Calculated properties

| compound | symmetry | theory | calculated E$_g$ (direct) [eV] | measured |
|---|---|---|---|---|
| manganese bismuth telluride (Bi$_2$MnTe$_4$) | R-3m | r²SCANh | 1.56 | band gap = 0.17 eV (single crystal, 30 K, infrared interband onset) |
| BaAl4Se7 | Pc | HSE | 3.50 | - |
| Ru2VSi | Fm-3m | B3LYP | 1.42 | - |
| K$_4$Nb$_2$S$_{11}$ | Pca2$_1$ | LDA | 1.27 | - |